r²SCAN predicts that VWN₂ in P6̄m2 (remark: without LO-TO splitting) has a highest zone-center phonon of 632 cm⁻¹.
r²SCAN predicts that CuAgIrRh in P3m1 (remark: without LO-TO splitting) has a highest zone-center phonon of 236 cm⁻¹.
PET-OMAD-S (machine-learned potential) gives Ca3NTl in Pm-3m (remark: without LO-TO splitting) a highest zone-center phonon of 265 cm⁻¹.
In the lab, Sn (alpha (diamond cubic), Fd-3m) shows a highest zone-centre phonon of 196.7 cm⁻¹ (film, 300 K, Raman mapping). PET-OMAD-S (machine-learned potential) predicts that gray tin (Sn) (remark: without LO-TO splitting) has a highest zone-center phonon of 183 cm⁻¹.
GGA-PBE predicts that Li₅Ba in P6/mmm (remark: without LO-TO splitting) has a highest zone-center phonon of 325 cm⁻¹.
Experimentally, RbN3 (I4/mcm) has a highest zone-centre phonon of 2008 cm⁻¹ (infrared). PET-MAD-S 1.6+D3(BJ) (machine-learned potential) gives RbN₃ in P4/mmm (remark: without LO-TO splitting) a highest zone-center phonon of 2165 cm⁻¹.
GGA-PBEsol predicts that IrCu in P6̄m2 (remark: without LO-TO splitting) has a highest zone-center phonon of 249 cm⁻¹.
r²SCAN gives AgCuTi₂ in P4/mmm (remark: without LO-TO splitting) a highest zone-center phonon of 227 cm⁻¹.
GGA-PBEsol predicts that ZrTa2C3 in Immm (remark: without LO-TO splitting) has a highest zone-center phonon of 642 cm⁻¹.
When GaSb (F-43m) is measured, the highest zone-centre phonon is 226 cm⁻¹ (by Raman scattering, on a bulk sample). GGA-PBE predicts that GaSb ((001) plane strained biaxially by -2%) (remark: without LO-TO splitting) has a highest zone-center phonon of 220 cm⁻¹.
PET-OMAD-S (machine-learned potential) predicts that half-Heusler FeTaSb (remark: without LO-TO splitting) has a highest zone-center phonon of 261 cm⁻¹.
PET-OMat-S (machine-learned potential) predicts that TaHfC₂ in P4/mmm (remark: without LO-TO splitting) has a highest zone-center phonon of 625 cm⁻¹.
GGA-PBEsol predicts that VTa₂TiC₄ in P4/mmm (remark: without LO-TO splitting) has a highest zone-center phonon of 686 cm⁻¹.
When unstrained OsO2 (P42/mnm) is measured, the highest zone-centre phonon is 725 cm⁻¹ (single crystal, 295 K, Raman). r²SCAN predicts that rutile OsO₂ (+3% (001) biaxial strain, out-of-plane dimension fixed) (remark: without LO-TO splitting) has a highest zone-center phonon of 629 cm⁻¹.
r²SCAN gives TiAgAl in I4mm (remark: without LO-TO splitting) a highest zone-center phonon of 312 cm⁻¹.
Experimentally, KN3 (I4/mcm) has a highest zone-centre phonon of 2002 cm⁻¹ (infrared). GGA-PBEsol gives KN₃ in R3̄m (remark: without LO-TO splitting) a highest zone-center phonon of 2205 cm⁻¹.